[HSE06] SnAuLa [F4̄3m, no. 216]: calculated Eg = 0.35 eV
[LAK] Al₂Fe [Fddd, no. 70], V_Al× defect, 48-atom supercell (remark: doubtful: the moment doesn't fit the electron count, so bands are partly filled on this k-mesh): total magnetic moment per cell = 21.59 μ_B, largest atomic spin magnetic moment = 2.111 μ_B
[r²SCAN] zinc blende Si₀.₅Ge₀.₅, Rh_Si defect, sublattice concentration 1/16: total magnetic moment per cell = 0.940 μ_B, largest atomic spin magnetic moment = 0.286 μ_B
[HSE06] (101) Zn₅Pd₄Hf surface [P4/mmm, no. 123], 9.1 Å thick (remark: doubtful: it includes the strain energy of another functional's geometry): surface energy = 1.58 J/m²
[LDA] (112̄0) Ga₃AuSc₂ surface [P3m1, no. 156], 10.8 Å thick (remark: doubtful: it includes the strain energy of another functional's geometry): surface energy = 1.66 J/m²
[HSE12] (100) NaO₂Cl surface [C2/c, no. 15], 8.7 Å thick (remark: doubtful: it includes the strain energy of another functional's geometry): surface energy = 0.16 J/m²
[HSE06] Bi₄MgO₈ [P1̄, no. 2]: E_f = -1.20 eV per atom
[rVV10] Pb₄O₂SBr₂ [C2/m, no. 12], free-standing 2D crystal, 2 monolayers: electron affinity (EA) = 3.94 eV
[PET-OMAD-S (machine-learned potential)] ordered Y₂Sn₀.₅Si₀.₅S [I4̄m2, no. 119]: K0 = 75 GPa
[rev-vdW-DF2] ordered GaGeTe₀.₇₅S₀.₂₅ [Pm, no. 6] (remark: doubtful: the gap is so narrow that the bands may be inverted): conduction-band effective mass = 0.11 m₀
[HSE06] BaTa2O6 [C2/m]: volume per atom = 15.7 Å³/atom
[GAM] Rb2VSe5 [C2], (001) surface, 14.8 Å film (remark: not the ground state; doubtful: it includes the strain energy of another functional's geometry): surface energy = 0.11 J/m²
[HISS] Zr3Nb2MoN6 [P-6m2], neutral N vacancy (site 2 of 3), 48-atom cell: density of states within about 0.4 eV of the Fermi energy = 0.343 states/eV per atom
[PBEsol] RbNaS [P4/nmm], Pb substituting for Na, 1 in 8: total magnetic moment per cell = 0.923 μ_B, largest atomic spin magnetic moment = 0.164 μ_B
[HSEsol] W₃HfN₂ [P4mm, no. 99], V_N× defect (next to 4 Hf and 2 W), 24-atom supercell: density of states within about 0.4 eV of the Fermi energy = 0.302 states/eV per atom
[PBEsol] Sn₂AuNiLa [Cmme, no. 67], Bi_Sn defect (5-fold site), sublattice concentration 1/12: density of states within about 0.4 eV of the Fermi energy = 0.413 states/eV per atom
[HSE06] Cd₂MgCl₆, free-standing 2D crystal: electron affinity (EA) = 3.32 eV
[PBEsol] NiNbTe₅ [P2₁/m, no. 11], Zn_Ni defect, sublattice concentration 1/4: density of states within about 0.4 eV of the Fermi energy = 0.349 states/eV per atom
[vdW-DF2] (100) ordered Cd₀.₈Hg₀.₂S₀.₂Se₀.₈ surface [Imm2, no. 44], 8.6 Å thick (remark: doubtful: it includes the strain energy of another functional's geometry): surface energy = 0.33 J/m²
[TASK] Ac2SiI2 [C2/m] (remark: doubtful): conduction-band effective mass = 0.52 m₀
[HSE06] (112̄0) Y₄N₃ surface [R3̄m, no. 166], 3.5 Å thick: work function Φ = 2.79 eV
[MACE-MPA-0 (machine-learned potential)] NiRuCa₂Ge₂ [P4̄m2, no. 115], Ir_Ru defect, sublattice concentration 1/4: substitution energy = -0.31 eV
[PBEsol] InIr₂U₂ [P4/mbm, no. 127]: lattice parameter a = 7.598 angstrom, c lattice constant = 3.459 angstrom [measured: a = 7.596 Å (X-ray diffraction)]
[MS1] CaPtAl [P-62m], (10-10) surface, 5.9 Å film (remark: doubtful): work function Φ = 2.76 eV